Computed values

## Y5W2S12 in C2/m
DFT (PBEsol) results
remark: doubtful: a missing or small moment may come from starting with too little spin, or none
average DOS within approximately ±0.4 eV of the Fermi level: 0.264 states/eV per atom

## SnO2 in C2/m
DFT (PBEsol) results
G_VRH: 51.17 GPa
polycrystalline Young's modulus (Hill): 135.9 GPa
Poisson's ratio (Voigt–Reuss–Hill average): 0.328
longitudinal wave velocity of the polycrystalline aggregate: 5.555 km s⁻¹
transverse elastic wave velocity in the polycrystal: 2.811 km s⁻¹
θ_D from the mean sound velocity: 400.2 K
lab value: SnO2 (P42/mnm): shear modulus = 101.8 GPa (single crystal, average of measured elastic constants), Young's modulus = 233 GPa, Poisson's ratio = 0.29 (single crystal, Voigt-Reuss-Hill average of ultrasonic elastic constants), Debye temperature = 570 K; SnO2 (cassiterite, P42/mnm): longitudinal speed of sound = 6.95 km/s; SnO2 (rutile, P42/mnm): transverse speed of sound = 3.84 km/s